Computed values

HfSi3O8 [C2] / HSE06@PBE / theoretical smallest valence-to-conduction band gap at the same k-point 6.901 eV
MgZnO2 [Cm] / HSE06@PBE / theoretical smallest valence-to-conduction band gap at the same k-point 3.580 eV; vs measured: MgZnO2 (alloy, P63mc): band gap 4.5 eV (film)
Zn2SeTe [P3m1], -1.5% biaxial strain in the (11-20) plane / GGA-PBEsol / theoretical smallest valence-to-conduction band gap at the same k-point 0.467 eV; vs measured: unstrained ZnSe0.5Te0.5 (alloy, F-43m): band gap 2.12 eV
NBT [C2/m, no. 12] / PBE+U / theoretical smallest valence-to-conduction band gap at the same k-point 3.152 eV; vs measured: Na0.5Bi0.5TiO3 (alloy, R3c): optical gap 3.03 eV (ceramic, direct-gap Tauc plot, UV-visible Tauc plot)
NaMgVO4 [Cmcm, no. 63], +2% uniaxial strain parallel to [001] / SCAN / theoretical smallest valence-to-conduction band gap at the same k-point 4.014 eV
InGaAl2O6 [R3], +0.8% biaxial strain in the (0001) plane / HSE06@PBE / theoretical smallest valence-to-conduction band gap at the same k-point 4.406 eV
Y2ScAlO6 [P-6m2, no. 187] / GW (G0W0 from PBEsol) / theoretical smallest valence-to-conduction band gap at the same k-point 5.541 eV
In5AlN6 [Cm, no. 8] / HSE06 / theoretical smallest valence-to-conduction band gap at the same k-point 1.198 eV
GaAl4P5 [Imm2, no. 44], at the lattice parameters of GaAl4As5 / HSE06@PBE / theoretical smallest valence-to-conduction band gap at the same k-point 2.510 eV
NaBiO2 [C2/c, no. 15] / GGA-PBE / theoretical smallest valence-to-conduction band gap at the same k-point 1.182 eV
AlB2N3 [Cm, no. 8] / GLLB-SC / theoretical smallest valence-to-conduction band gap at the same k-point 5.795 eV
MgZnGeO4 [I212121], -1.2% uniaxial strain along [010] / HSE06@PBE / theoretical smallest valence-to-conduction band gap at the same k-point 4.247 eV
Ruddlesden-Popper Ba2SnO4 [I4/mmm] / LAK / theoretical smallest valence-to-conduction band gap at the same k-point 3.666 eV
CdZnGa4O8 [F-43m], on the lattice of CdZnIn4O8 / vdW-DF2 / theoretical smallest valence-to-conduction band gap at the same k-point 0.733 eV
dibismuth tritelluride, nanosheet, +3% uniaxial strain along the shortest lattice vector / HSE06@PBE / theoretical smallest valence-to-conduction band gap at the same k-point 1.633 eV
SrCd2As2 [P-3m1, no. 164] / AM05 / theoretical smallest valence-to-conduction band gap at the same k-point 0.214 eV
KCNS [Pbcm] / LAK / theoretical smallest valence-to-conduction band gap at the same k-point 4.559 eV
BaTiO3 [Pm], +1.5% biaxial strain in the (001) plane / HSE06 / theoretical smallest valence-to-conduction band gap at the same k-point 3.519 eV; vs measured: unstrained BaTiO3 (tetragonal, P4mm): smallest direct gap 3.13 eV (single crystal, 298 K, from k^2 extrapolation, optical absorption edge)
AlGaHfMoO8 [Cm, no. 8], (010) in-plane biaxial strain of +1.2% / GLLB-SC / theoretical smallest valence-to-conduction band gap at the same k-point 3.503 eV
AlB7N8 [Cmm2, no. 35], -1% uniaxial strain parallel to [100] / HSE06@PBE / theoretical smallest valence-to-conduction band gap at the same k-point 5.468 eV
CuP2SbSe6 [P-31c, no. 163], (11-20) in-plane biaxial strain of +0.8% / PBE0 / theoretical smallest valence-to-conduction band gap at the same k-point 2.181 eV
titanium orthosilicate [Cmmm, no. 65], (001) in-plane biaxial strain of -0.5% / r²SCAN / theoretical smallest valence-to-conduction band gap at the same k-point 1.497 eV
wurtzite zinc(II) sulfide, -1.5% equibiaxial strain in (0001), other strain components zero / PW91 / theoretical smallest valence-to-conduction band gap at the same k-point 2.117 eV; vs measured: unstrained ZnS (2H, P63mc): band gap 3.91 eV (2 K, gap at Gamma)
GeSi2 [P3m1], +2% uniaxial strain along [0001], other dimensions held / LDA / theoretical smallest valence-to-conduction band gap at the same k-point 1.388 eV
Si2GeO6 [C2, no. 5], -3% equibiaxial strain in (001), other strain components zero / GGA-PBE / theoretical smallest valence-to-conduction band gap at the same k-point 4.754 eV
SnSiO4 [P-6m2] / r²SCAN / theoretical smallest valence-to-conduction band gap at the same k-point 3.316 eV
SnGeS4, nanosheet, at the lattice parameters of SnGeSe4 / HSE06+D3(BJ) / theoretical smallest valence-to-conduction band gap at the same k-point 2.004 eV
GaAlN2 [R-3m, no. 166], (0001) in-plane biaxial strain of -2% / revPBE+D3 / theoretical smallest valence-to-conduction band gap at the same k-point 3.119 eV
LaInTe3 [P3m1, no. 156] / GW (G0W0 from PBE) / theoretical smallest valence-to-conduction band gap at the same k-point 0.996 eV
MgAg6Cl8 [Fm-3m], -1.6% biaxial strain in the (110) plane / PBE0@PBE / theoretical smallest valence-to-conduction band gap at the same k-point 3.327 eV
disilicon dinitride oxide [Cmc21, no. 36], +2% uniaxial strain parallel to [100] / GLLB-SC / theoretical smallest valence-to-conduction band gap at the same k-point 7.632 eV
NaKGeF6 [F-43m, no. 216] / GW (G0W0 from PBEsol) / theoretical smallest valence-to-conduction band gap at the same k-point 10.75 eV